Calculated properties

Ti<sub>2</sub>FeRu<sub>2</sub>Rh<sub>3</sub>B<sub>2</sub> (Pbam) by r²SCAN → V/N 12.5 Å³ per atom
C5H13KN2O9P2 (P-1) by r²SCAN+rVV10 → V/N 9.4 Å³ per atom; vs observed: volume 9.85 Å³/atom (295 K, diffraction)
Y<sub>3</sub>Ir<sub>8</sub>Cu (R3m) by r²SCAN → V/N 17.4 Å³ per atom
CoUSe3 (Pnma) by r²SCAN → V/N 20.9 Å³ per atom
Mn<sub>5</sub>As<sub>4</sub> (I4/m) by r²SCAN → V/N 18.0 Å³ per atom
ordered Hf<sub>0.75</sub>Ti<sub>0.25</sub>V<sub>2</sub> (Cm) by r²SCAN → V/N 16.3 Å³ per atom
C<sub>11</sub>H<sub>11</sub>ClN<sub>2</sub>O<sub>6</sub>S (P-1) by r²SCAN+rVV10 → V/N 9.7 Å³ per atom
KAl<sub>9</sub>O<sub>14</sub> (P2<sub>1</sub>/c) by r²SCAN → V/N 10.8 Å³ per atom; vs observed: volume 10.78 Å³/atom (298 K, diffraction)
CaFeP (P4/nmm) by r²SCAN+rVV10 → V/N 17.6 Å³ per atom
CaLaBiTe (R3m) by r²SCAN+rVV10 → V/N 34.6 Å³ per atom
SrSi<sub>6</sub>N<sub>8</sub> (Imm2) by r²SCAN → V/N 11.7 Å³ per atom; vs observed: volume 11.64 Å³/atom (diffraction)
ordered AlSb<sub>0.5</sub>P<sub>0.5</sub> (P-4m2) by r²SCAN+rVV10 → V/N 24.5 Å³ per atom
ScMg5Ag4 (P4/mmm) by r²SCAN → V/N 19.1 Å³ per atom
Pd<sub>5</sub>Au<sub>7</sub> (C2/m) by r²SCAN → V/N 16.6 Å³ per atom
NiRh<sub>2</sub>Zn<sub>4</sub> (I4/mmm) by r²SCAN → V/N 14.1 Å³ per atom
Mg<sub>16</sub>MoAl<sub>12</sub> (R3m) by r²SCAN → V/N 19.2 Å³ per atom
CuPd<sub>2</sub>Te<sub>2</sub> (Ibam) by r²SCAN → V/N 19.6 Å³ per atom
GeSi<sub>2</sub>P<sub>4</sub> (P-42m) by r²SCAN → V/N 19.3 Å³ per atom
La<sub>3</sub>AsP<sub>2</sub> (I4/mmm) by r²SCAN+rVV10 → V/N 28.3 Å³ per atom
Ba<sub>9</sub>Al<sub>4</sub> (I4/m) by r²SCAN → V/N 43.9 Å³ per atom
TiNi<sub>9</sub>Sb<sub>2</sub> (P4/mmm) by r²SCAN → V/N 12.2 Å³ per atom
VRh<sub>3</sub>Pt<sub>12</sub> (P4/mmm) by r²SCAN → V/N 14.9 Å³ per atom
BaCuSb (P63/mmc) by r²SCAN+rVV10 → V/N 28.7 Å³ per atom
Na<sub>2</sub>AlUS<sub>5</sub> (Cmc2<sub>1</sub>) by r²SCAN → V/N 24.1 Å³ per atom
Ag<sub>3</sub>FeO<sub>4</sub> (I-42m) by r²SCAN+U → V/N 14.7 Å³ per atom
Hf2Ni3IrSi4 (P-4m2) by r²SCAN → V/N 13.8 Å³ per atom
NbV<sub>8</sub>W<sub>3</sub> (P3m1) by r²SCAN → V/N 14.3 Å³ per atom
Ba<sub>2</sub>Y<sub>2</sub>CuPtO<sub>8</sub> (Pnma) by r²SCAN+U → V/N 13.9 Å³ per atom; vs observed: volume 13.83 Å³/atom (diffraction)
Rb<sub>3</sub>ErNb<sub>2</sub>O<sub>8</sub> (P-3m1) by r²SCAN → V/N 18.5 Å³ per atom
CaPt<sub>2</sub>Si (P6<sub>2</sub>22) by r²SCAN → V/N 19.3 Å³ per atom
VNiP<sub>2</sub> (Pnma) by r²SCAN → V/N 12.2 Å³ per atom
KMoOCl<sub>4</sub> (P2<sub>1</sub>/c) by r²SCAN+U+rVV10 → V/N 24.1 Å³ per atom